First-principles data

MS2 predicts that the (010) surface of Pb2Si in Imm2 (6.9 Å film) (remark: doubtful: it includes the strain energy of another functional's geometry) has a surface energy γ of 0.2 J/m^2.
HSEsol gives the (110) surface plane of B2 CsH (10.9 Å thick layer) an E_vac − E_CBM of 0.8 eV.
PBEsol gives a (111) film of CaF2 (about 9 Å thick) an E_vac − E_CBM of 1.3 eV.
PBE predicts that L10 IrMn in P4/mmm has a lattice parameter a of 2.711 Å and a unit cell dimension c of 3.613 Å. Measurements on IrMn (P4/mmm) find a = 2.726, c = 3.643 Å (diffraction).